Zn2Mg4S4TeSe in Cm, no. 8, +3% shear strain between [001] and [010]; PET-OMat-S (machine-learned potential) (remark: without LO-TO splitting); highest optical phonon frequency at Γ: 339 1/cm
Pb2RuBaO6 in R-3, no. 148, on the lattice of CaRuPb2O6; DFT (PBEsol) (remark: doubtful; without LO-TO splitting); highest optical phonon frequency at Γ: 736 1/cm
LiYSTe in R-3m, no. 166; HSE12 (remark: without LO-TO splitting); highest optical phonon frequency at Γ: 325 1/cm
Zn6HfO8 in Fm-3m; DFT (r2SCAN) (remark: without LO-TO splitting); highest optical phonon frequency at Γ: 654 1/cm
BaAsF in Cmcm, no. 63, -2% biaxial strain in the (001) plane; DFT (r2SCAN) (remark: without LO-TO splitting); highest optical phonon frequency at Γ: 260 1/cm
HgPb6STe6 in R3m, no. 160; GFN1-xTB (tight binding) (remark: without LO-TO splitting); highest optical phonon frequency at Γ: 267 1/cm
Pt5Ag3 in R-3m; PET-MAD-S 1.6 (machine-learned potential) (remark: without LO-TO splitting); highest optical phonon frequency at Γ: 215 1/cm
ZrGeO4 in I41/a, no. 88, +1.6% biaxial strain in the (100) plane; DFT (PBEsol) (remark: without LO-TO splitting); highest optical phonon frequency at Γ: 753 1/cm [measured: unstrained ZrGeO4 (I41/a): highest zone-centre phonon 802 cm⁻¹ (powder, Raman spectroscopy)]
GaBiCl6 in P312; vdW-DF (remark: without LO-TO splitting); highest optical phonon frequency at Γ: 257 1/cm
MgZnHg4Se4Te2 in Cm, at 4 GPa; PET-MAD-S 1.6 (machine-learned potential) (remark: without LO-TO splitting); highest optical phonon frequency at Γ: 306 1/cm
Al4Sc3YSi4 in Cm, no. 8; SevenNet-0 (machine-learned potential) (remark: without LO-TO splitting); highest optical phonon frequency at Γ: 329 1/cm
CdLi2F6 in Fm-3m, no. 225; DFT (r2SCAN) (remark: without LO-TO splitting); highest optical phonon frequency at Γ: 530 1/cm
NaLiSO4 in I-4, no. 82; r2SCAN+D3(BJ) (remark: without LO-TO splitting); highest optical phonon frequency at Γ: 1122 1/cm
AlAuSe2O8 in C2/m, no. 12; DFT (r2SCAN) (remark: without LO-TO splitting); highest optical phonon frequency at Γ: 963 1/cm
CsCl-type H4NF; DFT (r2SCAN) (remark: without LO-TO splitting); highest optical phonon frequency at Γ: 3146 1/cm [measured: H4NF (P63mc): highest zone-centre phonon 2876 cm⁻¹ (powder, Raman spectroscopy)]
AlHf2 in P-62m, no. 189, on the lattice of Ti2Al; DFT (PBEsol) (remark: without LO-TO splitting); highest optical phonon frequency at Γ: 403 1/cm
InCrHf2 in P4/mmm, no. 123, +2.4% uniaxial strain along [100], other dimensions held; hybrid DFT (HSE06) (remark: doubtful: differences from other cells or methods may come from unequal k-meshes, smearings or other settings; without LO-TO splitting); highest optical phonon frequency at Γ: 233 1/cm
Ir2LaB2N in I4/mmm, no. 139; DFT (PBEsol) (remark: without LO-TO splitting); highest optical phonon frequency at Γ: 1117 1/cm
LaPtSi3 in I4mm; hybrid DFT (HSE06) (remark: without LO-TO splitting); highest optical phonon frequency at Γ: 403 1/cm
Ca3NP in P63/mmc, no. 194; DFT (r2SCAN) (remark: without LO-TO splitting); highest optical phonon frequency at Γ: 654 1/cm
Pt3Ti2Ca in P4/mmm, no. 123; SevenNet-0 (machine-learned potential) (remark: doubtful: it relaxed to a cell whose proportions differ from the given one's by over 8%; without LO-TO splitting); highest optical phonon frequency at Γ: 202 1/cm
Y4SbS3 in Cmmm, no. 65; hybrid DFT (HSE06) (remark: without LO-TO splitting); highest optical phonon frequency at Γ: 315 1/cm
W5Mo2 in R-3m, no. 166; EAM (force field) (remark: without LO-TO splitting); highest optical phonon frequency at Γ: 243 1/cm
ordered Al0.5Sc0.5N in C2/m, no. 12; DFT (PBEsol) (remark: without LO-TO splitting); highest optical phonon frequency at Γ: 760 1/cm